DFT results

formula  space group  system  functional  remark  result  lab value
lead indium niobate (Pb2InNbO6)  Amm2  -  PBE  -  enthalpy of formation -1.76 eV atom⁻¹  -
Mg2SSe  P-4m2  +1.6% uniaxial strain along [001]  LDA  -  cell volume per atom 24.2 Å^3/atom  -
B2 NiMn  Pm-3m  -  r2SCAN  -  electronic DOS in a window of about ±0.2 eV centered on the Fermi energy 0.496 states/eV per atom; average band velocity magnitude at E_F 4.802 10⁵ m/s; spin polarisation of the electronic states near the Fermi level -38.54 %; largest single-site spin moment (m_max) 3.834 μB  -
In3GaSbAs3  Pm  (001) in-plane biaxial strain of -0.75%  PBE  -  lattice parameter a 7.130 Å; b-axis lattice constant 4.330 Å; unit-cell edge length c 7.632 Å; volumetric mass density 5.362 g/cm^3; mean distance to the closest neighbouring atom 2.618 Å; shortest bond length from As to its first coordination sphere 2.524 Å  -
Mo4S3Se4Te  Cm  uniaxial strain ε = -1.6% along [010]  r²SCAN+D3(BJ)  -  hole conductivity effective mass (directional harmonic mean) 1.068 m0; energy difference ΔE with respect to the unstrained lattice 3.168 meV per atom; longitudinal stress in uniaxial tension (+) or compression (−) -3.093 GPa  -
B2AlP2As  P3m1  -  PET-MAD-S 1.6 (machine-learned potential)  without LO-TO splitting  highest phonon wavenumber at q = 0 (without LO–TO splitting) 748 cm^-1  -
YNbAs2Cl2  P-6m2  -  PBE+D3(BJ)  -  enthalpy of formation -0.57 eV atom⁻¹  -
Cu3AsSe4  I-42m  uniaxial [100] strain of +3%, laterally clamped  PBE  -  electronic DOS in a window of about ±0.2 eV centered on the Fermi energy 0.432 states/eV per atom; energy difference ΔE with respect to the unstrained lattice 4.849 meV per atom; longitudinal stress in uniaxial tension (+) or compression (−) 2.328 GPa  -
AlGa3B4N4P4  P-6m2  (0001) in-plane biaxial strain of +3%  PBE+D3(BJ)  doubtful: the gap is so narrow that the bands may be inverted  hole conductivity effective mass (directional harmonic mean) 1.126 m0  -
CrMoB8  C2/m  (010) in-plane biaxial strain of +1%  PBE  -  electronic DOS in a window of about ±0.2 eV centered on the Fermi energy 0.098 states/eV per atom  -
Bi3SbTe6  R3m  (0001) in-plane biaxial strain of -0.8%  PBE+D3(BJ)  -  strain along the (0001) plane normal 0.870 %  -
Ru3Al  Immm  -  PBEsol  -  enthalpy of formation -0.12 eV atom⁻¹  -
HfGeSi4N8  Pm  +2.4% (001) biaxial strain, out-of-plane dimension fixed  GFN1-xTB (tight binding)  -  energy difference ΔE with respect to the unstrained lattice 13.52 meV per atom; average in-plane stress (tensile positive) 7.203 GPa  -
Sn3GeO4  Cm  under 8 GPa pressure  rev-vdW-DF2  -  volume strain ε_V -14.73 %  -
NaO3F  P213  -  SevenNet-l3i5 (machine-learned potential)  -  enthalpy of formation -0.41 eV atom⁻¹  -
Ta3W2Ru5  P2/m  (001) in-plane biaxial strain of -2%  PBEsol  -  electronic DOS in a window of about ±0.2 eV centered on the Fermi energy 0.643 states/eV per atom  -
L10 PdAu  -  -  SevenNet-l3i5 (machine-learned potential)  -  cell volume per atom 16.7 Å^3/atom  -
RbKSn2O3  R-3m  (0001) in-plane biaxial strain of +1%  PBE  -  energy difference ΔE with respect to the unstrained lattice 1.338 meV per atom; average in-plane stress (tensile positive) 0.877 GPa  -
HfZr3Si8  Amm2  -  PET-OMAD-S (machine-learned potential)  without LO-TO splitting  highest phonon wavenumber at q = 0 (without LO–TO splitting) 438 cm^-1  -
TiPtSi  Pnma  fixed TiCoSi cell  PBEsol  -  electronic DOS in a window of about ±0.4 eV centered on the Fermi energy 0.360 states/eV per atom  -
Cd3V2O8  Pmc21  -  PBE+U  -  total magnetic moment per atom 0.00 μB/atom  -
SrHg2  P6/mmm  -  PBEsol  -  electronic DOS in a window of about ±0.2 eV centered on the Fermi energy 0.630 states/eV per atom; Hill shear modulus 16.10 GPa; polycrystalline Young's modulus (Hill) 42.24 GPa; C11 85.30 GPa; C12 47.69 GPa; C13 22.31 GPa  -
Al3InN4  I4/mmm  +2.4% uniaxial strain along [001]  r2SCAN  doubtful  hole conductivity effective mass (directional harmonic mean) 0.459 m0  -
Mn2HgTe3  Imm2  -  PET-OMat-S (machine-learned potential)  not the ground state  Hill shear modulus 12.79 GPa; polycrystalline Young's modulus (Hill) 34.17 GPa; Poisson's ratio (Voigt–Reuss–Hill average) 0.336; longitudinal acoustic velocity (polycrystalline average) 3.001 km/s; transverse sound velocity v_t of the polycrystalline aggregate 1.492 km/s; Debye temperature from elastic wave velocities 154.8 K  -
Cs2Li2SiO4  P-1  (100) in-plane biaxial strain of -2.4%  PBE  -  lattice parameter a 5.677 Å; b-axis lattice constant 5.663 Å; unit-cell edge length c 9.289 Å; volumetric mass density 4.259 g/cm^3; mean distance to the closest neighbouring atom 2.013 Å; shortest bond length from O to its first coordination sphere 1.636 Å  Cs2Li2SiO4 (P-1): a = 5.581 Å (powder, Guinier-Simon X-ray diffraction, on the paper's own axes)
LaYIn2O6  P3m1  under 9 GPa pressure  r2SCAN  -  cell volume per atom 12.8 Å^3/atom  -
AuCu3Ge4  P2/m  -  PBE  -  enthalpy of formation 0.05 eV atom⁻¹  -
Mg2Zn3S4Se  R3m  -  PET-MAD-S 1.6 (machine-learned potential)  -  cell volume per atom 21.5 Å^3/atom  -
GaAl5PAs5  Cm  -  PBEsol  -  enthalpy of formation -0.43 eV atom⁻¹  -
PtAu2CoSi4  Pm  -  PBE  doubtful: it includes the strain energy of another functional's geometry  enthalpy of formation -0.22 eV atom⁻¹  -
Dy3FeGe2  Pnma  -  PBE  -  cell volume per atom 22.3 Å^3/atom  -
CoNi3Si8  C2/m  -0.5% uniaxial strain along [010]  GFN1-xTB (tight binding)  -  cell volume per atom 14.5 Å^3/atom  -